r²SCAN+rVV10 run on rhombohedral LuLaN2 (R-3m) finished: mean atomic volume = 15.7 Å³/atom
r²SCAN+SOC run on BaCaSn2Te4 (P2/m) finished: mean atomic volume = 35.7 Å³/atom
r²SCAN run on tetragonal ZrHfMo (I4mm) finished: mean atomic volume = 20.1 Å³/atom
r²SCAN run on Mg2CdHgZn2Te6 (P2), +2.4% biaxial strain in the (001) plane finished: mean atomic volume = 29.9 Å³/atom
r²SCAN+D3(BJ) run on triclinic gold oxychloride (P-1) finished: mean atomic volume = 18.3 Å³/atom; vs measured: AuOCl (R-3): volume 18.98 Å³/atom (diffraction)
r²SCAN run on PbSi3Ge4 (Pm) finished: mean atomic volume = 23.6 Å³/atom
r²SCAN run on rhombohedral In3Ga4P6As (R3m) finished: mean atomic volume = 22.9 Å³/atom
PET-MAD-S 1.6 (machine-learned potential) run on monoclinic Pt5Sn (C2/m) finished: mean atomic volume = 16.0 Å³/atom